Computed values

Task: estimate the rVV10 result for C<sub>6</sub>H<sub>4</sub>IN<sub>3</sub> in Fdd2.
Answer: cell volume per atom 13 A^3/atom

Task: estimate the rev-vdW-DF2 result for AsSb in P2<sub>1</sub>/m.
Answer: cell volume per atom 29 A^3/atom
Experimentally, AsSb (R-3m) has a volume of 25.35 Å³/atom (diffraction).